Simulation summary

Crystal  Space group  System  experiment  Method  Remark  Result
InGa2AlO6  R3  -  -  HSE06@PBE  -  calculated E_g^dir 4.097 eV
MoRu  P-6m2  (0001) in-plane biaxial strain of -2.4%  -  MACE-MPA-0 (machine-learned potential)  without LO-TO splitting  highest Γ-point phonon frequency 128 cm-1
Cu6S4SeTe  P3m1  -  -  MACE-MPA-0 (machine-learned potential)  -  ΔH_f -0.2 eV/atom
CdZn3Se4  P-43m  +1.6% biaxial strain in the (001) plane, other dimensions held  -  PBEsol  -  mean nearest-neighbour (NN) spacing 2.499 Å; shortest Cd–X distance (X in the first shell) 2.630 Å; longest Cd–neighbour distance in the first coordination sphere 2.630 Å
TaS2  -  two-dimensional crystal, both in-plane lattice constants changed by +1.6%  -  BLYP  -  lowest zone-centre optic mode frequency (negative when imaginary) 149.7 cm-1
InAuO  Cmme  at 9 GPa  -  PET-OMat-S (machine-learned potential)  -  volume 18 Å³/atom
half-Heusler MgAuSn  F-43m  -  volume 21.95 Å³/atom (diffraction)  PET-MAD-S 1.6 (machine-learned potential)  -  volume 22 Å³/atom
NaLaMn2O6  P4/mmm  -  -  MACE-MPA-0 (machine-learned potential)  not the ground state  lowest zone-centre optic mode frequency (negative when imaginary) 63.14 cm-1
ordered FeS0.25Te0.75  Pmm2  +2% (100) biaxial strain, out-of-plane dimension fixed  -  BLYP  doubtful: it relaxed to a cell whose proportions differ from the given one's by over 8%  net magnetization 1.4 μB/atom
IrCo2NiAl4  Pmmm  -2.25% (001) biaxial strain, out-of-plane dimension fixed  -  PBE  -  net magnetization 0.1 μB/atom
rock-salt ZnO  Fm-3m  (111) in-plane biaxial strain of +2%  unstrained ZnO (P63mc): volume 11.80 Å³/atom (diffraction)  LDA  -  volume 10 Å³/atom
BaCdMgTeO6  F-43m  -  -  PBEsol  -  density 6.582 g cm⁻³; mean nearest-neighbour (NN) spacing 2.115 Å; a 7.949 Å; average nearest-neighbor distance at the 12-coordinate Cd site 2.811 Å
Mg3Cu2O4Cl2  I4/mmm  at 3 GPa  -  PBEsol  -  density of states within about 0.4 eV of the Fermi energy 0.147 states/eV per atom
A15 V3Ge  -  uniaxially strained by -0.75% along [001]  -  PBE  -  density of states within about 0.2 eV of the Fermi energy 1.454 states/eV per atom; E_strain 0.209 meV/atom; tension-positive uniaxial stress -1.040 GPa
Mg6CdZnS8  Cmmm  -  -  LDA  doubtful  static ε_r 20
vacancy-ordered double perovskite Cs2TeCl6  Fm-3m  at 2 GPa  Cs2TeCl6 (Fm-3m) at ambient pressure: volume 31.69 Å³/atom (diffraction)  PBEsol  -  volume 28 Å³/atom